Simulation summary

crystal, space group, case, lab value, functional, remark, valence band maximum below the vacuum level [eV]
ordered WS1.5Se0.5, Cm, "2D sheet, 1 layer", -, r2SCAN, doubtful, 5.52
HfO2, Pca21, "(100) surface, 7.9 Å film", -, PW91, -, 6.91
In2GaAlSe6, Cm, "sheet, 1 layer", -, LDA, -, 5.62
CdCl2-type cadmium dibromide, -, "2D sheet, 2 layers", -, PBE+D3(BJ), -, 7.20
SnZrS4, -, "slab model of the (110) surface, about 8 Å thick ({100} on the underlying cubic axes), with Te for the outermost S", -, PBE, -, 5.58
InSc2N3, Immm, "(010) surface, 9.1 Å film", -, optB88-vdW, -, 4.34
MgZnSe2, R-3m, "(10-10) surface, 4.4 Å film", -, HSEsol, -, 5.02
AlSb, F-43m, "(110) surface, 17.6 Å film", ionisation energy 5.22 eV ((110) face), PBE, -, 4.83
vacancy-ordered double perovskite cesium chlorostannate, -, "(110)-oriented surface, 14.6 Å film", -, PBEsol, -, 7.17
aluminium arsenide, -, "(110)-oriented surface, 10.1 Å film", AlAs (F-43m): ionisation energy 6 eV, LAK, -, 5.67
ordered Sc0.5In0.5N, P4/mmm, "(110)-oriented surface, 11.5 Å film", -, LDA, -, 4.00
AlNaGe, P4/nmm, "(100)-oriented surface, 4.2 Å film", -, PBE, -, 3.14
calcium bromide chloride, P2/m, "(110)-oriented surface, 7.1 Å film", -, r2SCAN, -, 7.32
ordered Ga0.5Al0.5P0.5Sb0.5, P3m1, "(11-20)-oriented surface, 8.2 Å film", -, PBEsol, -, 5.07
VTiO4, I-4m2, "(100)-oriented surface, 3.8 Å film", -, r2SCAN, -, 5.03
H-lanthanum orthoborate, P21/m, "(010)-oriented surface, 5.1 Å film", -, HSE06@PBE, -, 7.73
GaAl5Sb6, Cm, "(010)-oriented surface, 13.2 Å film", -, PBE, -, 4.75
In2Ga2Se3S, -, sheet, -, PBE+D4, doubtful, 5.94
tungsten(IV) sulfide, P63/mmc, "2D sheet, 1 layer", "WS2 (R3m): ionisation energy 5.74 eV (film, 1 layer)", MS2, -, 5.84
α-quartz germanium(IV) oxide, -, "(0001)-oriented surface, 11.2 Å film", -, HSE06@PBE, -, 9.65
CaMg2Bi2, P-3m1, "(11-20) surface, 7.1 Å film", -, PBEsol, -, 4.25
PbCl2-type thorium disulphide, -, "(001)-oriented surface, 12.8 Å film", -, rSCAN, -, 5.43
ordered Ga0.5Al0.5As, R3m, "(11-20)-oriented surface, 6.0 Å film", -, PBEsol, -, 5.19
bismuth oxysulphide, I4/mmm, "(101)-oriented surface, 7.3 Å film", -, PBEsol, -, 4.93